DFT results

Task: estimate the GW (G₀W₀@PBE) result for InGaN$_2$ (P$\bar{4}$m2, #115) ((001) biaxial strain, ε = +0.5%).
Answer: calculated band gap 0.89 eV
In experiments on In0.5Ga0.5N (alloy, wurtzite, P63mc), the band gap is 1.75 eV (film, 295 K, optical absorption).